DFT results

CaCu3Ti4O12 (Im-3) by r2SCAN => electrons per atom (filled shells, Cu 3d) 9.2, band centre from the valence band top (filled shells, Cu 3d) -2.12 eV, electrons per atom (filled shells, Ti 3d) 1.9, band centre from the valence band top (filled shells, Ti 3d) -4.02 eV, electrons per atom (filled shells, O 2p) 5.0, band centre from the valence band top (filled shells, O 2p) -3.31 eV
Hg$_{2}$ZrMg (P4/mmm, #123) by r2SCAN => mean Bader charge (Mg) 1.56 e, mean Bader charge (Zr) 1.22 e, mean Bader charge (Hg) -1.39 e
TiBaF$_{6}$ (Fm$\bar{3}$m, #225) by r2SCAN => formation energy -3.90 eV per atom
BaLi$_{4}$ (P6$_{3}$/mmc, #194) by r2SCAN => shear modulus 5.5 GPa, Young's modulus 14.2 GPa, Poisson ratio 0.29, density 1.78 g/cm³, hydrostatic bulk modulus 11.4 GPa, universal anisotropy index 0.28
L11 AgSbTe$_{2}$ by r²SCAN+rVV10 => shear modulus 21.1 GPa, Young's modulus 56.5 GPa, Poisson ratio 0.34, density 7.24 g/cm³, hydrostatic bulk modulus 57.3 GPa, universal anisotropy index 0.74; vs measured: AgSbTe2 (Fm-3m): density 7.12 g/cm³ (X-ray density); AgSbTe2 (rocksalt (B1), disordered Ag/Sb, Fm-3m): bulk modulus 45 GPa (powder, 300 K, high-pressure X-ray diffraction)
LaFeO$_{4}$ (P$\bar{1}$, #2) by r²SCAN+U shifted to the HSE06 gap => refractive index at 589 nm (at 29° from b) 2.01, refractive index at 589 nm (nearly perpendicular to the ab plane) 2.21, refractive index at 589 nm (at 53° from a) 2.28
C$_{15}$H$_{10}$ClFO$_{2}$S (P$\bar{1}$, #2) by r²SCAN+rVV10 => mean Bader charge (C) 0.08 e, mean Bader charge (H) 0.09 e, mean Bader charge (O) -1.24 e, mean Bader charge (S) 1.38 e, mean Bader charge (Cl) -0.24 e, mean Bader charge (F) -0.70 e
AlBa$_{2}$SbTe$_{5}$ (Cmc2$_{1}$, #36) by r²SCAN+rVV10 => volume 35.5 Å³ per atom